Simulation summary

r²SCAN run on TaNbCo4Mo2 in P-4m2 finished: volume = 13.3 Å³/atom
HSE06 run on ClCsO2 in Cmcm, (100) biaxial strain, ε = -1.5% finished: volume = 23.8 Å³/atom
HSE06 run on Ir3Ru3V2 in R-3m finished: volume = 13.4 Å³/atom
r²SCAN+D3(BJ) run on ordered MoS0.5Se1.5 in P3m1, (0001) biaxial strain, ε = -3% finished: volume = 18.9 Å³/atom
PBEsol run on Ag2CdGeO3Se in Cm finished: volume = 16.4 Å³/atom
r²SCAN run on Co3MoRu6 in P3m1 finished: volume = 13.1 Å³/atom
PET-OMat-S (machine-learned potential) run on hexagonal diamond elemental silicon, (11-20) biaxial strain, ε = -3.6% finished: volume = 19.4 Å³/atom; vs measured: unstrained Si (Fd-3m): volume = 20.02 Å³/atom (300 K, diffraction)
MACE-MPA-0+D3(BJ) (machine-learned potential) run on CO2 in Pbcn finished: volume = 17.5 Å³/atom; vs measured: CO2 (Pa-3): volume = 14.82 Å³/atom (150 K, diffraction)